First-principles data

Experimentally, AgAlSe2 (I-42d) has a band gap of 2.55 eV (chalcopyrite).
Task: estimate the r²SCAN with spin-orbit coupling result for chalcopyrite silver aluminium diselenide (geometry: r2SCAN).
Answer: calculated band gap 1.75 eV

When TeO2 (P41212) is measured, the optical gap is 3.69 eV (from a Tauc plot for an indirect gap, at room temperature, by diffuse reflectance, on a powder).
Q: What does CAM-B3LYP give for paratellurite (tellurium(IV) oxide) (geometry: r2SCAN)?
A: The calculated band gap is 7.12 eV.

Q: What does HSE06 give for cubic potassium metaniobate?
A: The calculated band gap is 2.86 eV.

Experimentally, TlBiS2 (R-3m) has a band gap of 0.4 eV.
Task: estimate the PBE0 result for thallium bismuth disulfide (TlBiS<sub>2</sub>) (No. 166) (r2SCAN+rVV10 optimized structure).
Answer: calculated band gap 1.40 eV

Measurements on Ag8GeS6 (Pna21) find a band gap of 1.39 eV (single crystal, photocurrent quantum yield spectra).
Task: estimate the CAM-B3LYP result for orthorhombic Ag<sub>8</sub>GeS<sub>6</sub> (geometry: r2SCAN).
Answer: calculated band gap 4.23 eV

As measured, MnPSe3 (R-3) has a band gap of 2.5 eV.
Q: What does G₀W₀@r²SCAN give for manganese selenophosphate (MnPSe<sub>3</sub>) (No. 148) (r2SCAN+rVV10 optimized structure)?
A: The calculated band gap is 2.61 eV.

In the lab, CuWO4 (P-1) shows a band gap of 2.3 eV (triclinic, wolframite-related, 300 K, optical absorption).
Task: estimate the mBJ result for triclinic CuWO4 (P-1) (on the r2SCAN structure).
Answer: calculated band gap 2.46 eV

Experimentally, MoSe2 (P63/mmc) has a band gap of 1.1 eV (2H, bulk, indirect).
Q: What does B3LYP give for 2H-MoSe2 (P63/mmc) (on the r2SCAN+rVV10 structure) (remark: it relaxed far from the starting structure)?
A: The calculated band gap is 1.84 eV.

Q: What does optB88-vdW give for Na<sub>3</sub>VB<sub>6</sub>O<sub>13</sub> (No. 19)?
A: The calculated band gap is 3.35 eV.

Q: What does HSE06+D3 give for chromic fluoride (CrF<sub>3</sub>) (No. 167) (remark: D3 may have made this false)?
A: The calculated band gap is 5.29 eV.

Q: What does HSE06 give for scheelite-type SrMoO4 (I41/a) (on the r2SCAN structure)?
A: The calculated band gap is 5.25 eV.

As measured, BiNbO4 (Pnna) has a band gap of 3.08 eV (powder, diffuse reflectance).
Task: estimate the r2SCAN result for bismuth orthoniobate (BiNbO<sub>4</sub>) (No. 52).
Answer: calculated band gap 3.47 eV

Q: What does optB88-vdW give for antifluorite disodium selenide?
A: The calculated band gap is 2.05 eV.

Q: What does B3LYP give for samarium monoaluminate (SmAlO<sub>3</sub>) (No. 62) (remark: 4f levels left out)?
A: The calculated band gap is 6.80 eV.

Experimentally, Zn2Mo3O8 (P63mc) has a band gap of 1.55 eV (single crystal, photoelectrochemical photocurrent spectrum).
Q: What does rev-vdW-DF2 give for Zn<sub>2</sub>Mo<sub>3</sub>O<sub>8</sub> (No. 186)?
A: The calculated band gap is 1.66 eV.

In experiments on BiCu3S3 (P212121), the optical gap is 1.4 eV (direct forbidden Tauc fit, optical absorption).
Q: What does AM05 give for wittichenite BiCu<sub>3</sub>S<sub>3</sub>?
A: The calculated band gap is 0.65 eV.